[PBEsol] Fe1 Ge1 Sc1 (I4/mmm), AFM, alternating (001) planes: electronic DOS in a window of about ±0.4 eV centered on the Fermi energy = 0.631 states/eV per atom, maximum site-projected spin moment = 0.517 μ_B, energy relative to the ferromagnetically initialized state = 3.14 meV per Fe atom [measured: Fe1 Ge1 Sc1 (P-62m): ordered moment = 0.53 μB (for Fe, at 4 K, by neutron diffraction, on a single crystal)]
[LDA] Ge4 Ni1 Pt3 Zr4 (Pm): electronic DOS in a window of about ±0.4 eV centered on the Fermi energy = 0.345 states/eV per atom
[PBEsol] Cu2CdS4 (I41/a): electronic DOS in a window of about ±0.4 eV centered on the Fermi energy = 0.327 states/eV per atom
[BEEF-vdW] Ba1 Ca2 Ge4 Sr1 Zn4 (C2/m): electronic DOS in a window of about ±0.4 eV centered on the Fermi energy = 0.246 states/eV per atom
[MVS] Co3 Ni3 Pt1 Ru1 (Fmmm): electronic DOS in a window of about ±0.4 eV centered on the Fermi energy = 0.975 states/eV per atom, electron spin polarization in an energy window around EF = -68.87 %, maximum site-projected spin moment = 2.093 μ_B
[LDA] hexagonal close-packed Y: electronic DOS in a window of about ±0.4 eV centered on the Fermi energy = 1.625 states/eV per atom
[r2SCAN] Fe4 Hf1 Ti1 (P-3m1) (remark: doubtful): electronic DOS in a window of about ±0.4 eV centered on the Fermi energy = 0.568 states/eV per atom, electron spin polarization in an energy window around EF = -7.72 %, Voigt–Reuss–Hill shear modulus = 88.92 GPa, VRH Young's modulus = 222.4 GPa, second-order elastic constant C11 = 282.1 GPa, second-order elastic constant C12 = 86.59 GPa
[PBEsol] Gd2 Ge1 Ni8 Si1 (Immm): electronic DOS in a window of about ±0.4 eV centered on the Fermi energy = 0.643 states/eV per atom, electron spin polarization in an energy window around EF = 1.89 %, maximum site-projected spin moment = 6.953 μ_B
[LDA] Ag2NiGeSe4 (I-4), spins ferromagnetic: electronic DOS in a window of about ±0.4 eV centered on the Fermi energy = 0.623 states/eV per atom, maximum site-projected spin moment = 0.000 μ_B
[r2SCAN] Al1 Ga1 Zn6 (Amm2): electronic DOS in a window of about ±0.4 eV centered on the Fermi energy = 0.272 states/eV per atom
[mBEEF] Ca3 Cl2 Fe2 O5 (I4/mmm): electronic DOS in a window of about ±0.4 eV centered on the Fermi energy = 0.195 states/eV per atom, electron spin polarization in an energy window around EF = -59.75 %, maximum site-projected spin moment = 3.990 μ_B
[r2SCAN] Fe2 Nb1 S9 Sr3 (P-3m1): electronic DOS in a window of about ±0.4 eV centered on the Fermi energy = 0.433 states/eV per atom, electron spin polarization in an energy window around EF = -30.33 %, maximum site-projected spin moment = 3.337 μ_B